Task: estimate the DFT-PBEsol result for ordered Sn₀.₅Ge₀.₁₂₅Si₀.₃₇₅ (Pmm2, No. 25).
Answer: volume per atom 27.2 Å^3/atom

Task: estimate the MS0 result for ordered Mg₀.₆Zn₀.₄O (R3̄m, No. 166).
Answer: volume per atom 9.5 Å^3/atom

Q: What does vdW-DF2 give for zinc-blende CdS (F-43m) (+0.75% uniaxial strain along [111])?
A: The volume per atom is 28.1 Å^3/atom.
In experiments on unstrained CdS (F-43m), the volume is 24.81 Å³/atom (diffraction).

Task: estimate the SevenNet-0 (machine-learned potential) result for Rb2CaBr2I2 (I4/mmm).
Answer: volume per atom 43.4 Å^3/atom

Task: estimate the CHGNet 0.3.0 (machine-learned potential) result for Ti₃MoCuNi (I4/mmm, No. 139) (under biaxial strain of -1% in the (110) plane).
Answer: volume per atom 14.6 Å^3/atom

Q: What does DFT (r2SCAN) give for BaSr₃CaTe₅ (Cm, No. 8)?
A: The volume per atom is 37.9 Å^3/atom.

Q: What does DFT (r2SCAN) give for ordered Mg₀.₅Zn₀.₅O (I4₁/amd, No. 141)?
A: The volume per atom is 9.5 Å^3/atom.

Task: estimate the PET-OMat-S (machine-learned potential) result for chalcopyrite AgAlS2 (I-42d) (-1.2% biaxial strain in the (110) plane).
Answer: volume per atom 21.4 Å^3/atom
Experimentally, unstrained AgAlS2 (I-42d) has a volume of 20.80 Å³/atom (diffraction).

Q: What does HISS give for Fe₃CoPt₂ (P4/mmm, No. 123) (remark: doubtful: it relaxed to a cell whose proportions differ from the given one's by over 8%)?
A: The volume per atom is 13.7 Å^3/atom.

Task: estimate the mBEEF result for CsRbLi₂Zn₂S₄ (C2, No. 5).
Answer: volume per atom 23.2 Å^3/atom

Q: What does DFT-PBEsol give for SrPdO3 (P6322)?
A: The volume per atom is 14.9 Å^3/atom.

Task: estimate the PET-OMat-S (machine-learned potential) result for ScPtAg2 (P4/mmm) (at 10 GPa).
Answer: volume per atom 16.6 Å^3/atom

Task: estimate the r²SCAN+D3(BJ) result for rock-salt MgS (Fm3̄m, No. 225).
Answer: volume per atom 17.3 Å^3/atom
When it is measured, the volume is 17.61 Å³/atom (diffraction).

Q: What does BEEF-vdW give for Hf₂PSe₂ (R3̄m, No. 166)?
A: The volume per atom is 23.2 Å^3/atom.

Task: estimate the PET-MAD-S 1.6 (machine-learned potential) result for YTlSSe (P6̄m2, No. 187) (-2.4% strain applied along the [0001] axis).
Answer: volume per atom 27.3 Å^3/atom

Q: What does DFT-PBEsol give for V₂Al₂Zn (P1̄, No. 2)?
A: The volume per atom is 14.0 Å^3/atom.